First-principles data

Y2CI2 (space group P-3m1, #164), temperature: 300, bands: hse06, carriers: electrons, doping: 19 by AMSET (r²SCAN's bands fitted to HSE06's, with spin-orbit coupling) => share of polar phonons in the pure crystal's scattering of electrons at 300 K 96 %, rate at which polar phonons scatter electrons in the pure crystal at 300 K 65.2 per ps, Seebeck coefficient with 10¹⁹ electrons per cm³ at 300 K by AMSET -306 μV/K
Mg6SbP2 (space group Immm, #71) by r²SCAN, from the optical spectrum => plasma energy of the free electrons 4.52 eV
Mg2Zn (space group I4/mmm, #139) by DFT-r2SCAN => volume 19.1 Å³/atom
ordered Cs0.5Li0.5Cl (space group P4/nmm, #129) by DFT-r2SCAN => net moment 0.00 μB/atom
LaNbO4 (space group C2/c, #15), temperature: 300 by Boltzmann equation in PET-MAD, on a structure that the potential relaxed and DFT didn't => mean lattice thermal conductivity at 300 K by the Boltzmann equation in a learned potential 3.19 W/(m K), lattice thermal conductivity in its best direction at 300 K by the Boltzmann equation in a learned potential 3.61 W/(m K), lattice thermal conductivity in its worst direction at 300 K by the Boltzmann equation in a learned potential 2.43 W/(m K), ratio of the best direction's lattice thermal conductivity to the worst's at 300 K by the Boltzmann equation in a learned potential 1.49, mean lattice thermal conductivity with one isotope of each element at 300 K by the Boltzmann equation in a learned potential 3.19 W/(m K), mean width of the phonons, as a share of their frequency, at 300 K by the Boltzmann equation in a learned potential 3.2 %
BaNbO2N (space group Pmc21) by a calculation of effective masses (r²SCAN on HSE06's structure, without spin-orbit coupling) => hole mass in the lightest direction 0.64 mₑ, holes' distance to the next band at their edge 1.05 eV, electrons' least distance to the next band, among the states near their edge 0.19 eV, holes' least distance to the next band, among the states near their edge 0.39 eV, mean mass of the heavier carrier in r2SCAN 1.28 mₑ
NbCO4 (space group Cmm2, #35) by r²SCAN+D4 => density 3.05 g/cm³, energy above competing phases 77 meV/atom
NaScMo2O8 (space group P-3m1) by DFT-r2SCAN => electronic permittivity by r2SCAN 3.33
PbHfO3 (space group Ima2) by r²SCAN with spin-orbit coupling => Rashba coefficient of the conduction edge in r2SCAN 0.10 eV Å, share of the conduction edge's spins on one axis in r2SCAN 95 %, overall share of the conduction edge's spins on one axis in r2SCAN 94 %, valley splitting of the valence edge in r2SCAN 0.000 meV
Bi4SiTe5 (space group I4/m, #87) by DFT-r2SCAN => share of sunlight that a flat surface absorbs 15 %, plasmonic quality −ε1/ε2 at 633 nm 1.30, reflectance at 633 nm 78 %, transmittance of daylight through a film 10 nm thick 23 %, contrast of the reflectance between polarisations at 633 nm 5 points
HfPd5 (space group P-62m, #189) by isotropic Eliashberg theory in PBEsol => superconducting temperature by isotropic Eliashberg theory 0.0 K
LiCuH3 (space group Pm-3m, #221) by DFT-r2SCAN => density 3.28 g/cm³, energy above competing phases 91 meV/atom, cohesive energy 2.59 eV/atom, states at Fermi level 0.10 per eV per atom
MgIn2Se4 (space group P21/m, #11) by r²SCAN+rVV10 (remark: without LO-TO splitting) => top optical phonon 307 cm-1
MgVO(PO4)F2 (space group Aea2, #41) by DFT-r2SCAN => density 3.15 g/cm³, energy above competing phases 72 meV/atom, cohesive energy 5.36 eV/atom
CaAuBi (space group P63/mmc) by DFT-r2SCAN => volume 27.4 Å³/atom; vs measured: CaAuBi (F-43m): volume 26.80 Å³/atom (diffraction)
Rb3CuS2 (space group R-3c, #167) by r²SCAN+rVV10 => calculated band gap 2.26 eV
Y3ThCoC3 (space group Imm2) by DFT-r2SCAN => energy of formation -0.36 eV/atom
WMoO6 (space group P1) by r²SCAN+rVV10 (remark: without LO-TO splitting) => top optical phonon 1021 cm-1
ScTi4CN4 (space group R-3m) by DFT-r2SCAN => net moment 0.00 μB/atom
Li2MgPb3 (space group P4/mmm, #123) by DFT-r2SCAN => width of the clear window above the lowest plasmon 0.00 eV, width of the hyperbolic range of photon energy 0.00 eV, chroma C* 8, lightness L* 97, redness a* -2, yellowness b* 8
NbIr2B2 (space group Cc, #9) by DFT-r2SCAN => volume 11.5 Å³/atom
Ca3Mg4Si4 (space group Immm, #71) by DFT-r2SCAN => energy of formation -0.43 eV/atom
CrB-type HfAl (space group Cmcm) by r²SCAN+rVV10 => energy of formation -0.45 eV/atom; vs measured: formation enthalpy -79.79 kJ/mol (direct synthesis calorimetry)
LaCuP (space group P63/mmc) by r²SCAN+rVV10 => net moment 0.00 μB/atom